Compound & Space group & System & lab value & Theory & Remark & Result \\
\hline
GeSi2O6 & C2 & +0.5% biaxial strain in the (001) plane & - & r²SCAN & - & electron effective mass 0.52 electron masses \\
K2Na3I5 & I4/mmm & - & - & GGA-PBEsol & - & lowest optical phonon at the zone centre (negative if imaginary) 21.00 cm⁻¹; mean electronic relative permittivity 3.232; long-wavelength refractive index (mean over directions) 1.798; birefringence (extraordinary less ordinary index) -0.005 \\
AlFe$_{2}$Mo & Fm-3m & - & - & HSE & not the ground state; doubtful & largest spin moment on one atom 0.919 μB \\
rutile vanadium dioxide & - & - & volume = 9.77 Å³/atom (diffraction) & CHGNet 0.3.0 (machine-learned potential) & doubtful: it relaxed to a cell whose proportions differ from the given one's by over 8% & volume 10.3 Å³ per atom \\
SiC & P3m1 & +3% uniaxial strain along [0001] & unstrained SiC (phase not stated): electron mass = 0.6 m_e (mean value) & r²SCAN & - & electron effective mass 0.35 electron masses \\
CuIn$_{2}$ & Fm-3m & - & - & GGA-PBEsol & - & volume 20.5 Å³ per atom \\
Cu$_{6}$Ni$_{2}$Pt$_{3}$Co & Pmm2 & (100) in-plane biaxial strain of -2.4% & - & GGA-PBEsol & - & calculated band gap 0.00 eV \\
germanium(IV) sulfide & Ibam & (001) in-plane biaxial strain of +2.4% & - & PET-OMat-S+D3(BJ) (machine-learned potential) & doubtful: it relaxed to a cell whose proportions differ from the given one's by over 8% & energy relative to the unstrained cell 2.265 meV/atom; mean in-plane stress, positive in tension 0.567 GPa \\
monoclinic Re$_{2}$S$_{3}$Se & Pm & - & - & vdW-DF2 & - & formation energy -0.45 eV per atom \\
Zn$_{5}$MgO$_{6}$ & R3 & - & - & MACE-MPA-0 (machine-learned potential) & - & elastic constant C44 36.47 GPa; Poisson's ratio (Hill average) 0.357; longitudinal speed of sound in a polycrystal 6.048 km/s; transverse speed of sound in a polycrystal 2.853 km/s; elastic Debye temperature 413.4 K \\
MnNaAs & P4/nmm & +2.25% shear deformation between [110] and [001] & - & MACE-MPA-0 (machine-learned potential) & doubtful: it relaxed to a cell whose proportions differ from the given one's by over 8% & energy relative to the unstrained cell 0.694 meV/atom; shear stress 0.509 GPa \\
ScLa & P4/mmm & (001) in-plane biaxial strain of +1% & - & DFT-LDA & - & density of states within about 0.2 eV of the Fermi level 1.045 states/eV per atom; mean Fermi velocity 4.136 10⁵ m/s \\
LaInTe3 & P3m1 & - & - & MACE-MPA-0+D3(BJ) (machine-learned potential) & - & elastic constant C44 11.88 GPa; Poisson's ratio (Hill average) 0.394 \\
CdZnS2 & P3m1 & - & - & PET-OMat-S (machine-learned potential) & - & bulk modulus 59 GPa \\
cesium aluminate & Fd-3m & - & - & DFT-LDA & - & calculated smallest direct gap 4.641 eV \\
BiAgCs$_{2}$IBr$_{5}$ & I4mm & at 2 gigapascals & - & GGA-PBE & - & electron effective mass 0.27 electron masses \\